Calculated properties

Na₂Li₂CaP₂ in R3̄m | r²SCAN | net spin moment 0.0 μB per atom
boron thiophosphate (BPS₄) in I4̄ | r²SCAN | cell volume per atom 19 A^3/atom; vs measured: BPS4 (I222): volume = 22.15 Å³/atom (diffraction)